DFT results

Calculations on Al2Cu3Y (space group Cmmm, No. 65) with DFT (PBEsol) yield a volume of 15.4 Å3/atom.

With DFT (r2SCAN), we obtain for Co4MoRu (space group F-43m, No. 216) (remark: doubtful) a volume of 12.0 Å3/atom.

With DFT (PBEsol), we obtain for AgAl4Co3 (space group Im-3m, No. 229) a density ρ of 6.564 g/cm^3, a mean distance to the closest neighbouring atom of 2.526 Å, a lattice constant a of 5.835 Å and a ⟨d⟩ from the Ag site to its 8 NNs of 2.526 Å.

Calculations on Th3P4-type La3Te4 (+2% uniaxial deformation along [110]) with MACE-MPA-0 (machine-learned potential) yield a volume of 32.8 Å3/atom. Experiment gives unstrained La3Te4 (I-43d) a volume of 31.79 Å³/atom (diffraction).

Calculations on BaClO6Rh (space group P312, No. 149) with MACE-MPA-0 (machine-learned potential) yield a wavenumber of the lowest-lying optical phonon at the Brillouin zone centre (negative if imaginary) of -120.8 cm^-1.

With HSE12s, we obtain for Ir5GaAl4 (space group P4/mmm) (+1.5% shear strain between [110] and [001]) a theoretical Eg of 0.00 eV.

With DFT (r2SCAN), we obtain for Re2CrMn3 (space group R-3m) a volume of 11.8 Å3/atom.

Calculations on PbZn4Se5 (space group I-4m2) with DFT (r2SCAN) (remark: doubtful) yield a reciprocal of the direction-averaged inverse hole effective mass of 0.319 m_0.

Calculations on LiCd2GaTe4 (space group I-42m) (on the lattice of LiCd2InTe4) with DFT (PBEsol) yield a mean distance to the closest neighbouring atom of 2.723 Å and a ⟨d⟩ from the Ga site to its 4 NNs of 2.658 Å.

Calculations on Cd5S4Se (space group I4/m, No. 87) (+2% uniaxial deformation along [001]) with vdW-DF-C09 yield a volume of 20.8 Å3/atom.

With r²SCAN+rVV10, we obtain for MoNbTe4 (space group P-3m1, No. 164) a near-Fermi-level density of states (DOS, window half-width ≈ 0.4 eV) of 0.439 states/eV per atom.

With DFT (r2SCAN), we obtain for CGe6Si6Sn (space group R3m, No. 160) a lattice constant a of 3.873 Å, a length of lattice vector c of 66.93 Å, a density ρ of 4.210 g/cm^3 and a mean distance to the closest neighbouring atom of 2.345 Å.

With PET-MAD-S 1.6 (machine-learned potential), we obtain for AlC2SeSn4 (space group P-6m2, No. 187) an elastic modulus C44 of 35.44 GPa, a νH of 0.253, an isotropic aggregate VP of 4.235 km/s, a transverse sound velocity vt of the polycrystalline aggregate of 2.434 km/s and a ΘD (elastic) of 302.7 K.

With r²SCAN+D4, we obtain for indium selenide bromide (space group P63mc, No. 186) an electron effective mass m* of 0.52 m_0.

With hybrid DFT (HSE06), we obtain for BaScO6I (space group P312) a theoretical minimum direct energy gap of 4.180 eV.

With M05, we obtain for tetradymite-type Sb2SeTe2 (space group R-3m) (+1.8% shear strain between [1-100] and [0001]) a theoretical minimum direct energy gap of 1.091 eV. In the lab, unstrained Sb2SeTe2 (R-3m) shows a band gap of 0.34 eV (296 K, optical transmission).

With DFT (r2SCAN), we obtain for HfV2WO10 (space group P4) (remark: doubtful: the cell's symmetry or starting geometry may have kept it from a lower structure) a volume of 13.4 Å3/atom.

Calculations on tetragonal strontium tungstate (-1.5% uniaxial deformation along [110]) with DFT (r2SCAN) yield a reciprocal of the direction-averaged inverse hole effective mass of 2.396 m_0, a total energy per atom referenced to zero strain of 1.258 meV/atom and a σ_uniaxial (tensile > 0) of -1.655 GPa.

Calculations on C4H6N6Se3 (space group C2/c, No. 15) with DFT-LDA (remark: doubtful: it includes the strain energy of another functional's geometry) yield a heat of formation of -0.11 eV atom⁻¹.

Calculations on Co9InSn2 (space group P-3m1, No. 164) with DFT (r2SCAN) yield a near-Fermi-level density of states (DOS, window half-width ≈ 0.4 eV) of 0.849 states/eV per atom, a spin polarization near EF of -61.60 % and a max. atomic spin moment ms of 1.980 Bohr magnetons.

Calculations on lithium metaarsenite (space group P4/nmm, No. 129) with DFT-LDA yield an electron effective mass m* of 0.23 m_0.

With hybrid DFT (HSE06), we obtain for Ag2CaCs2MgS4 (space group C222, No. 21) a theoretical minimum direct energy gap of 3.552 eV and an optical transition energy (median) of 7.054 eV.

Calculations on CCoGaMo (space group P63mc, No. 186) with PET-OMat-S (machine-learned potential) yield a bulk modulus K of 181 GPa.

Calculations on rock-salt scandium phosphide (space group Fm-3m, No. 225) with DFT (r2SCAN) yield a density ρ of 3.340 g/cm^3, a mean distance to the closest neighbouring atom of 2.663 Å, a lattice constant a of 5.325 Å and a minimum Sc–neighbor distance d_min of 2.663 Å. Experiment gives it a density of 3.28 g/cm³ (X-ray) and a = 5.313 Å (NaCl type, powder).